B2 InTe by PBE+D3 → cell volume per atom 29 Å³ per atom; vs experiment: InTe (Fm-3m): volume 29.22 Å³/atom (diffraction)
Ti2AlN [P63/mmc], -2% biaxial strain in the (0001) plane by PET-MAD-S 1.6 (machine-learned potential) → strain energy 8.681 meV atom⁻¹, average in-plane stress (σ<sub>xx</sub> + σ<sub>yy</sub>)/2 (tensile > 0) -5.409 GPa